First-principles data

Task: estimate the DFT-PBEsol result for zinc-blende GaSb [F-43m].
Answer: volume 28.5 A^3/atom

Task: estimate the optB88-vdW result for AgCuAl2 [P3m1].
Answer: volume 15.6 A^3/atom

Q: What does PET-OMat-S (machine-learned potential) give for TaMoN2 [P6_3/mmc]?
A: The volume is 10.5 A^3/atom.

In experiments on SnO2 (P42/mnm), the volume is 11.91 Å³/atom (diffraction).
Task: estimate the rev-vdW-DF2 result for anatase-type SnO2 [I4_1/amd].
Answer: volume 14.4 A^3/atom

Q: What does DFT-PBEsol give for ordered Ga0.5Al0.5N [P3m1] (+2% biaxial strain parallel to (11-20))?
A: The volume is 11.3 A^3/atom.

Q: What does DFT-PBEsol give for ScAl2N3 [P-3m1]?
A: The volume is 9.3 A^3/atom.

Q: What does DFT-r2SCAN give for AgIn3 [P-3m1]?
A: The volume is 23.7 A^3/atom.

Q: What does DFT-PBEsol give for ZrWGe2 [P-6m2]?
A: The volume is 18.1 A^3/atom.